Heusler TiNi2Ga was studied in HSEsol, where its DOS within ~0.2 eV of E_F equals 0.591 states/eV per atom and its ⟨v_F⟩ equals 3.658 10⁵ m/s.

MnAu2Ga (Fm-3m, No. 225) (+2.4% axial strain along [110] at fixed cross-section) was studied in WC, where its DOS within ~0.2 eV of E_F equals 0.437 states/eV per atom, its ⟨v_F⟩ equals 7.634 10⁵ m/s, its spin polarisation near the Fermi level equals -19.82 % and its max. atomic spin moment m_s equals 3.929 μB.

CaSnSe2 (R-3m, No. 166) was studied in LDA, where its hole effective mass (harmonic mean over directions) equals 0.220 m₀, its G_Hill equals 31.97 GPa, its modulus of elasticity (Hill average) equals 80.92 GPa, its C11 equals 94.51 GPa and its C12 equals 29.40 GPa.

Within r2SCAN+SOC, In4Co4BiSb3 (P-43m) (+2% uniaxial strain along [110]) is found to have a DOS within ~0.4 eV of E_F of 0.747 states/eV per atom, an energy relative to the unstrained structure of 2.272 meV/atom and a uniaxial normal stress (compression negative) of 1.854 GPa.

Within r2SCAN+rVV10+SOC, PbSnS2 (R-3m, No. 166) is found to have a volume of 25 Å³/atom.

Within PBEsol, CaAlSbO (P63mc, No. 186) (remark: without LO-TO splitting) is found to have a maximum zone-center phonon frequency (no LO-TO splitting) of 756 cm^-1.

GaAlP2 (Pmc21, No. 26) was studied in PBEsol, where its formation energy per atom equals -0.5 eV atom⁻¹.

VMoSe4 (P-6m2, No. 187) was studied in BEEF-vdW, where its lowest zone-center optical phonon frequency (negative if imaginary) equals 18.87 cm^-1.

Pd4Au (Immm, No. 71) (+0.5% equibiaxial strain in (010)) was studied in r²SCAN, where its volume equals 15 Å³/atom.

Within optPBE-vdW, Ru2SiGe3 (P3m1) is found to have a volume of 18 Å³/atom.

MgCd2ZnSe4 (P-42m) was studied in HSE06, where its conduction-band effective mass equals 0.14 m₀.

ZrTiTa4Mo6 (C2/m, No. 12) was studied in PBEsol, where its bulk modulus B_0 equals 219 GPa.

Within PBEsol, Ti3MoIr2 (Cmmm) is found to have a bulk modulus B_0 of 232 GPa.

Li2AgBiS4 (I-42m, No. 121) was studied in PBEsol, where its calculated direct band gap equals 0.406 eV.

Cs2PdSe2 (Immm) was studied in SCAN, where its hole effective mass (harmonic mean over directions) equals 1.214 m₀.

InCrO2 (R-3m, No. 166) was studied in r²SCAN, where its lowest zone-center optical phonon frequency (negative if imaginary) equals 65.93 cm^-1.

BeZnSe2 (P3m1, No. 156) (-3% [0001] uniaxial strain) was studied in PBEsol, where its lowest zone-center optical phonon frequency (negative if imaginary) equals 68.64 cm^-1, its lattice thermal conductivity at room temperature, averaged over x, y and z equals 23.00 W/m·K, its lattice thermal conductivity perpendicular to the c axis at room temperature equals 25.38 W/m·K, its lattice thermal conductivity in the c direction at room temperature equals 18.24 W/m·K and its mean κ_lat of the monoisotopic crystal at room temperature equals 25.27 W/m·K.

Within r²SCAN, LaAs2 (P21/m, No. 11) is found to have a volume of 25 Å³/atom. In experiments on LaAs2 (Cc), the volume is 24.90 Å³/atom (295 K, diffraction).

Within vdW-DF, IrCo3Si4 (R3, No. 146) (remark: doubtful: it includes the strain energy of another functional's geometry) is found to have a formation energy per atom of -0.3 eV atom⁻¹.

BaSeO4 (I41/amd, No. 141) (lattice parameters set to SrSeO4 values) was studied in vdW-DF-cx, where its calculated direct band gap equals 4.536 eV.

Ba2SrMg (P4/mmm, No. 123) was studied in r²SCAN, where its volume equals 52 Å³/atom.

Ag4S3O3 (P1, No. 1) (-2% equibiaxial strain in (100)) was studied in PBEsol, where its volume equals 16 Å³/atom.

SrYNO (P4/mmm, No. 123) was studied in r²SCAN, where its calculated direct band gap equals 1.020 eV.

Cu2InAlS3Se (P1, No. 1) was studied in r2SCAN+D3(BJ)+SOC, where its volume equals 20 Å³/atom.

Within GFN1-xTB (tight binding), 8H-SiC (P63mc, No. 186) (+3% [1-100] uniaxial strain) is found to have a calculated direct band gap of 2.776 eV. In experiments on unstrained SiC (3C, F-43m), the smallest direct gap is 6.0 eV (298 K).

Within r²SCAN, coesite (SiO2) (+0.5% equibiaxial strain in (010)) is found to have a calculated E_gap of 6.5 eV. Measurements on unstrained SiO2 (amorphous, fused silica) find a band gap of 9.0 eV (298 K).

Within SCC-DFTB (tight binding), hcp Ag is found to have a volume of 19 Å³/atom. In the lab, it shows a volume of 17.81 Å³/atom (diffraction).

Within MACE-MPA-0 (machine-learned potential), La4NiPt3Si4 (C2, No. 5) (remark: without LO-TO splitting) is found to have a maximum zone-center phonon frequency (no LO-TO splitting) of 292 cm^-1.

Within r²SCAN, Sc2RhAu (P4/mmm, No. 123) is found to have a volume of 18 Å³/atom.

zinc-blende ZnS (F-43m, No. 216) (+1.6% equibiaxial strain in (110)) was studied in r²SCAN, where its lowest zone-center optical phonon frequency (negative if imaginary) equals 258.7 cm^-1, its lattice thermal conductivity at room temperature, averaged over x, y and z equals 30.20 W/m·K and its mean κ_lat of the monoisotopic crystal at room temperature equals 32.73 W/m·K. When unstrained ZnS (cubic, F-43m) is measured, the thermal conductivity is 0.27 W/(cm K) (300 K).

Within PBEsol, In4BAs5 (R3m, No. 160) (remark: without LO-TO splitting) is found to have a maximum zone-center phonon frequency (no LO-TO splitting) of 596 cm^-1.

Within rSCAN, MgAgZn (I4mm, No. 107) is found to have a DOS within ~0.2 eV of E_F of 0.239 states/eV per atom and a ⟨v_F⟩ of 11.98 10⁵ m/s.